At the r2SCAN meta-GGA level, perovskite potassium trifluorozincate (space group Pm-3m) shows a volumetric mass density of 4.05 g/cm³, a formation energy with respect to competing phases of -23 meV atom⁻¹ and a cohesive energy of the solid of 3.83 eV per atom. Experiment gives it a density of 4.024 g/cm³ (cubic perovskite, 295 K, X-ray density).
At the r²SCAN+rVV10 level, CoBaSi2O6 (space group I4/mmm) shows a formation energy per atom of -2.75 eV per atom.
According to PBEsol+DMFT at 600 K with a fixed double counting, paramagnetic, AuCo4Lu (space group F-43m) (double counting: fixed, kelvin: 600) has an Eg (DMFT, paramagnetic) of 0.0 eV, a DMFT mass enhancement of 2.3, a Sommerfeld constant per formula unit calculated within DMFT of 93.7 mJ/(mol K²), a largest long-lived local moment of the paramagnet along a single axis from dynamical mean-field theory of 0.8 μ_B and a largest instantaneous local magnetic moment along one axis from DMFT of 1.59 μ_B.
According to HSE06 hybrid DFT, NaLaS2 (space group R3m) has a theoretical bandgap of 3.29 eV.
According to r2SCAN meta-GGA, BiPd2Ca2 (space group C2/c) has an atomic volume of 23.4 A^3/atom.
At the HSE06 hybrid DFT level, Y2HgO2Cl4 (space group P21) shows a theoretical bandgap of 4.34 eV.
At the r²SCAN+rVV10 level, AgCrK4As3 (space group P2_1/m) shows an atomic volume of 30.1 A^3/atom.
According to HSE06+D3, Mg(HSO4)2 (space group C2/c) has a theoretical minimum direct band gap of 8.16 eV, a volumetric mass density of 2.31 g/cm³ and a formation energy with respect to competing phases of 4 meV atom⁻¹.
At the r²SCAN+U level, MnNi4O5 (space group I4/mmm) shows a net magnetic moment μ of 0.00 μB per atom.
According to r²SCAN+U, VO2 (space group I4/m) has a site magnetic moment (max.) of 0.74 μ_B, a saturation magnetization of 0.00 T and a lowest energy among non-FM spin configurations, referenced to FM of -16 meV per magnetic atom.
At the DFT (PBE) level, potassium metagallate (space group Pna2_1) shows a volumetric mass density of 3.65 g/cm³, a formation energy with respect to competing phases of 6 meV atom⁻¹ and a cohesive energy of the solid of 4.26 eV per atom. As measured, KGaO2 (Pbca) has a density of 3.78 g/cm³.
According to DFT (PBEsol), EuNaBO3 (space group C2/m) has a f → unoccupied band transition energy within Hubbard-I of 2.6 eV.
According to an optimally tuned hybrid with spin-orbit coupling, BaB4O7 (space group Pmn21) has a theoretical bandgap of 10.36 eV.
At the r²SCAN+U level, CrF2 (space group C2/c) shows a formation energy per atom of -2.63 eV per atom. In experiments on CrF2 (P21/c), the formation enthalpy is -778 kJ/mol, or -2.69 eV/atom (298 K).
At the r²SCAN+U level, NiTl3F5 (space group P4/mmm) shows an atomic volume of 17.6 A^3/atom.
According to r²SCAN+U, iron(III) vanadate (space group P-43m) has an atomic volume of 11.9 A^3/atom. Measurements on FeVO4 (Cmcm) find a volume of 11.86 Å³/atom (diffraction).
At the HSE06 hybrid DFT level, AlCu2NaP2 (space group Ibam) shows a theoretical bandgap of 1.70 eV.
According to r2SCAN meta-GGA, IrRuKO6 (space group P312) has a net magnetic moment μ of 0.00 μB per atom.
At the r2SCAN meta-GGA level, RhFeO4 (space group Cmmm) shows a formation energy per atom of -1.15 eV per atom.
At the HSE06 hybrid DFT level, Ac2PtO2 (space group P-3m1) shows a formation energy per atom of -2.60 eV per atom.
According to a learned potential, on a structure that the potential relaxed and DFT didn't, NiLiNa2SbO5 (space group P-1) has an equilibrium volume V0 from ML force field relaxation only (no DFT relaxation) of 10.50 A^3/atom, an energy of formation ΔEf from a machine-learned interatomic potential at the geometry optimized with that potential rather than DFT of -1.846 eV per atom and a MLP-predicted formation energy with respect to competing phases for a structure relaxed by the MLP only, without DFT of 24 meV atom⁻¹.
According to r²SCAN+D3, cadmium(II) hydroxide (space group Cm) has a theoretical bandgap of 2.33 eV. In experiments on Cd(OH)2 (P-3m1), the band gap is 4.45 eV (nanostructure, 40 nm, optical absorption).
At the r2SCAN meta-GGA level, CdIrGe (space group P4/nmm) (no spin) shows an atomic volume of 17.8 A^3/atom.
At the r2SCAN meta-GGA level, MoTiLaSrO6 (space group Pc) shows a volumetric mass density of 6.18 g/cm³, a formation energy with respect to competing phases of 35 meV atom⁻¹ and a cohesive energy of the solid of 6.44 eV per atom.